- β-arsenic tritelluride (space group R-3m, no. 166), uniaxial [0001] strain of -4.5%, laterally clamped: r²SCAN+D3(BJ) (remark: without LO-TO splitting) ω_max(Γ) 205 1/cm; vs expt.: unstrained As2Te3 (R-3m): highest zone-centre phonon 198.3 cm⁻¹ (powder, 295 K, Raman scattering)